DFT results

| formula | space group | system | functional | remark | result | experiment |
|---|---|---|---|---|---|---|
| Sc<sub>4</sub>Ir<sub>7</sub>Ge<sub>6</sub> | Im-3m | La<sub>Sc</sub> defect, 1/8 substitution | DFT-r2SCAN | - | cell parameter a 8.204 Å; average of the 12 shortest interatomic distances from the doping site 2.999 Å; relative variation of the volume per atom 2.122 % | - |
| SrNi<sub>4</sub>O<sub>8</sub> | R-3m | Pd<sub>Ni</sub> defect (site 1 of 2), 1/8 substitution | DFT-r2SCAN | - | cell parameter a 5.734 Å; lattice parameter c 17.73 Å; average of the 6 shortest interatomic distances from the doping site 1.977 Å; relative variation of the volume per atom 0.741 % | - |
| L12 AuCu<sub>3</sub> | - | Ga<sub>Cu</sub> defect, 1/24 substitution | DFT-r2SCAN | - | cell parameter a 3.745 Å; average of the 12 shortest interatomic distances from the doping site 2.667 Å; relative variation of the volume per atom 0.637 % | - |
| BiSe<sub>2</sub> | P-1 | - | r²SCAN+D3(BJ) | - | cell parameter a 4.105 Å; lattice parameter b 5.956 Å; lattice parameter c 8.030 Å; ρ 6.907 g cm⁻³; average nearest-neighbor distance ⟨d<sub>NN</sub>⟩ 2.586 Å; average distance between Bi and its 5 nearest neighbours 2.904 Å | - |
| AuAgSn<sub>4</sub> | C2/m | Ge<sub>Sn</sub> defect, 1/16 substitution | DFT-r2SCAN | - | cell parameter a 6.698 Å; lattice parameter b 6.687 Å; lattice parameter c 6.758 Å; average of the 10 shortest interatomic distances from the doping site 3.141 Å; relative variation of the volume per atom -1.037 % | - |
| TaRhCu4 | F-43m | - | DFT-r2SCAN | - | cell parameter a 6.707 Å | - |
| BN | F-43m | Hg substituting for B, 1 in 27 | DFT-r2SCAN | - | cell parameter a 3.681 Å; average of the 4 shortest interatomic distances from the doping site 1.968 Å; relative variation of the volume per atom 5.778 % | - |
| Sr<sub>2</sub>NiCu | - | (10-10)-oriented film, slab thickness of about 7 Å, surface indexed in the ordered cell | DFT-PBEsol | - | cell parameter a 4.156 Å; lattice parameter b 15.41 Å; average nearest-neighbor distance ⟨d<sub>NN</sub>⟩ 2.645 Å; thickness excluding van der Waals radii 5.970 Å | - |
| TbCuAs<sub>2</sub> | P4/nmm | - | DFT-PBEsol | - | cell parameter a 3.881 Å; lattice parameter c 9.517 Å | a = 3.882, c = 9.867 Å (ZrCuSi2 type, 11 K, high-resolution neutron powder diffraction) |
| ZrNi2Si2 | I4/mmm | Mo substituting for Zr, 1 in 5 | DFT-r2SCAN | - | cell parameter a 3.686 Å; lattice parameter c 9.785 Å; average of the 16 shortest interatomic distances from the doping site 2.945 Å; relative variation of the volume per atom -1.958 % | - |
| monoclinic AlNbO<sub>4</sub> | - | Ir<sub>Nb</sub> defect, 16.7% Ir substitution | DFT-HSE06 | - | cell parameter a 12.10 Å; lattice parameter b 3.777 Å; lattice parameter c 6.413 Å; average of the 6 shortest interatomic distances from the doping site 1.957 Å; relative variation of the volume per atom -0.268 % | - |
| 6H-SiC | - | - | DFT-r2SCAN | - | cell parameter a 3.078 Å; lattice parameter c 15.11 Å | a = 3.08, c = 15.12 Å (6H, 298 K) |
| Ba<sub>3</sub>Ru<sub>2</sub>O<sub>7</sub> | I4/mmm | - | DFT-r2SCAN | - | cell parameter a 4.034 Å; lattice parameter c 21.23 Å | - |
| LaRh2PtB | P2/m | Hf substituting for La, 1 in 6 | DFT-r2SCAN | - | cell parameter a 4.250 Å; lattice parameter b 4.290 Å; lattice parameter c 4.289 Å; average of the 12 shortest interatomic distances from the doping site 2.889 Å; relative variation of the volume per atom -1.486 % | - |
| Ir<sub>4</sub>CuGa<sub>3</sub> | I4/mmm | - | DFT-r2SCAN | - | cell parameter a 4.249 Å; lattice parameter c 12.00 Å | - |
| CdZn<sub>2</sub>Se<sub>3</sub> | I-4m2 | - | DFT-r2SCAN | - | cell parameter a 4.095 Å; lattice parameter c 17.63 Å | - |
| MgMnRh<sub>2</sub> | P4/mmm | Fe<sub>Mn</sub> defect, 1/8 substitution | DFT-PBEsol | - | cell parameter a 4.278 Å; lattice parameter c 2.989 Å; average of the 8 shortest interatomic distances from the doping site 2.597 Å; relative variation of the volume per atom -0.220 % | - |
| Rb<sub>2</sub>VAs<sub>2</sub> | Ibam | - | DFT-r2SCAN | - | cell parameter a 7.503 Å; lattice parameter b 13.93 Å; lattice parameter c 6.284 Å | - |
| Ti5Ge3 | P63/mcm | Nb substituting for Ti (8-fold site), 1 in 20 | DFT-r2SCAN | - | cell parameter a 7.560 Å; lattice parameter c 5.207 Å; average of the 8 shortest interatomic distances from the doping site 2.680 Å; relative variation of the volume per atom 0.529 % | - |
| galena (PbS) | Fm-3m | Pd substituting for Pb, 1 in 16 | DFT-r2SCAN | - | cell parameter a 5.918 Å; average of the 6 shortest interatomic distances from the doping site 2.724 Å; relative variation of the volume per atom -2.833 % | - |
| Sr<sub>2</sub>Cu<sub>4</sub>GeAs<sub>3</sub> | C222 | La<sub>Sr</sub> defect, 1/6 substitution | DFT-r2SCAN | - | cell parameter a 6.006 Å; lattice parameter b 6.005 Å; lattice parameter c 10.23 Å; average of the 16 shortest interatomic distances from the doping site 3.277 Å; relative variation of the volume per atom -0.246 % | - |
| NiBi | Cmcm | - | DFT-r2SCAN | - | cell parameter a 3.721 Å; lattice parameter b 10.02 Å; lattice parameter c 4.006 Å | - |
| Hf<sub>5</sub>CuPb<sub>3</sub> | P6<sub>3</sub>/mcm | Sb<sub>Pb</sub> defect, 1/12 substitution | DFT-r2SCAN | - | cell parameter a 8.650 Å; lattice parameter c 5.843 Å; average of the 13 shortest interatomic distances from the doping site 3.189 Å; relative variation of the volume per atom -0.450 % | - |
| SrPtAl<sub>6</sub> | P4/mmm | - | DFT-r2SCAN | - | cell parameter a 4.335 Å; lattice parameter c 8.500 Å | - |
| AgCuCdSnSe<sub>4</sub> | I-4 | - | DFT-r2SCAN | - | cell parameter a 5.860 Å; lattice parameter c 12.22 Å | - |
| Nb<sub>2</sub>CrFe<sub>3</sub> | P6<sub>3</sub>/mmc | Sc<sub>Nb</sub> defect, 1/12 substitution | DFT-r2SCAN | doubtful | cell parameter a 4.896 Å; lattice parameter c 7.999 Å; average of the 16 shortest interatomic distances from the doping site 2.915 Å; relative variation of the volume per atom 0.513 % | - |
| Nb3Al5 | P4/mmm | - | DFT-r2SCAN | - | cell parameter a 3.961 Å; lattice parameter c 8.286 Å | - |
| BaLa2ZnS5 | I4/mcm | Y substituting for La, 1 in 8 | DFT-PBEsol | - | cell parameter a 7.844 Å; lattice parameter c 13.50 Å; average of the 8 shortest interatomic distances from the doping site 2.899 Å; relative variation of the volume per atom -0.982 % | - |
| Cu2CdSnS4 | Pmn21 | Zn substituting for Cd, 1 in 4 | DFT-r2SCAN | - | cell parameter a 7.790 Å; lattice parameter b 6.696 Å; lattice parameter c 6.400 Å; average of the 4 shortest interatomic distances from the doping site 2.371 Å; relative variation of the volume per atom -1.616 % | - |
| TiTa<sub>2</sub>NbC<sub>4</sub> | R3m | - | DFT-r2SCAN | - | cell parameter a 3.142 Å; lattice parameter c 30.74 Å | - |
| IrO<sub>2</sub> | P4<sub>2</sub>/mnm | Na<sub>Ir</sub> defect, 1/8 substitution | DFT-r2SCAN | - | cell parameter a 4.525 Å; lattice parameter c 3.155 Å; average of the 6 shortest interatomic distances from the doping site 2.121 Å; relative variation of the volume per atom 1.443 % | - |
| Hf<sub>5</sub>Fe<sub>2</sub>Au | I4/mcm | Nb<sub>Hf</sub> defect (14-fold site), 1/20 substitution | DFT-r2SCAN | - | cell parameter a 7.162 Å; lattice parameter c 11.35 Å; average of the 14 shortest interatomic distances from the doping site 2.977 Å; relative variation of the volume per atom -0.569 % | - |